We ran PBEsol on the (10-11) surface of Li2CaAg2P2 [R-3m] (3.6 Å film) and found that its calculated band-gap energy is 0.00 eV.
When the (100) surface of La3Ni2Ge2 [Immm] (10.6 Å film) is calculated with PBEsol, the calculated band-gap energy is 0.00 eV.
When Sc<sub>2</sub>Pd<sub>3</sub>Sn<sub>2</sub> [R3m, No. 160] is calculated with HISS, the calculated band-gap energy is 0.00 eV.
When Mo<sub>2</sub>GaC [R3m, No. 160] is calculated with HSE06, the calculated band-gap energy is 0.00 eV. Experimentally, Mo2GaC (MAX phase, P63/mmc) has a band gap of 0 eV (a metal, no gap).
When ZrNi<sub>5</sub>B<sub>2</sub> (100) [Immm, No. 71] (6.7-Å-thick slab) is calculated with r2SCAN+SOC, the calculated band-gap energy is 0.00 eV.
We ran HISS on Sc<sub>3</sub>Ru<sub>2</sub>Ga [P4/mmm, No. 123] and found that its calculated band-gap energy is 0.00 eV.
We ran HSE06 on a freestanding sheet of MoSeTe [P6<sub>3</sub>mc, No. 186] (1L) and found that its calculated band-gap energy is 1.78 eV.
When the (100) surface of Sn5Se5S [C2/m] (12.2 Å film) is calculated with r2SCAN-L, the calculated band-gap energy is 0.00 eV.
When FeNi<sub>4</sub>Pt<sub>4</sub> [I4/mmm, No. 139] is calculated with PBEsol, the calculated band-gap energy is 0.00 eV.
When Ba<sub>2</sub>Y<sub>2</sub>Te<sub>3</sub>SeH<sub>2</sub> [Fmmm, No. 69] is calculated with DD-PBE0, the calculated band-gap energy is 1.69 eV.
We ran r2SCAN+D3(BJ) on a freestanding sheet of ordered InTe<sub>0.5</sub>Se<sub>0.5</sub> [P6<sub>3</sub>mc, No. 186] (1L) and found that its calculated band-gap energy is 1.58 eV.
We ran r2SCAN on YGaCu<sub>2</sub>O<sub>4</sub> [Imm2, No. 44] and found that its calculated band-gap energy is 1.51 eV.
When K<sub>4</sub>OBr<sub>2</sub> [I4/mmm, No. 139] is calculated with HSEsol+SOC, the calculated band-gap energy is 2.16 eV.
When YBiV2O8 [I-4m2] is calculated with HSE06, the calculated band-gap energy is 4.18 eV. Measurements on Bi0.5Y0.5VO4 (alloy, I41/amd) find a band gap of 2.7 eV (diffuse reflectance onset).
When RuPt (11-20) [R-3m, No. 166] (4.1-Å-thick slab) is calculated with PBEsol+DMFT, the calculated band-gap energy is 0.00 eV.
When Ba<sub>2</sub>Sr<sub>2</sub>RhAu [P-4m2, No. 115] is calculated with BLYP, the calculated band-gap energy is 0.00 eV.
When ScFe<sub>5</sub> [P6/mmm, No. 191] is calculated with r2SCAN, the calculated band-gap energy is 0.00 eV.
When HfZrTiS₆ [Cm, no. 8] is calculated with rVV10, the calculated band-gap energy is 0.40 eV.
We ran HSE06 on BiGaO<sub>3</sub> [Pcca, No. 54] and found that its calculated band-gap energy is 3.12 eV.
We ran r2SCAN on MgSc<sub>2</sub>MnO<sub>6</sub> (11-20) [R-3, No. 148] (7.9-Å-thick slab) and found that its calculated band-gap energy is 1.55 eV.
When the (100) surface of Al2BAs3 [I-4m2] (9.4 Å film) is calculated with N12-SX, the calculated band-gap energy is 0.39 eV.
We ran PBEsol on Mg<sub>2</sub>NiO<sub>3</sub> (11-20) [P-3m1, No. 164] (8.9-Å-thick slab) and found that its calculated band-gap energy is 0.00 eV.
When GaAl2C [P63/mmc] is calculated with HSE06, the calculated band-gap energy is 0.00 eV.
When a freestanding sheet of HfZrTaS<sub>6</sub> [P312, No. 149] (layer count 2) is calculated with r2SCAN+SOC, the calculated band-gap energy is 0.00 eV.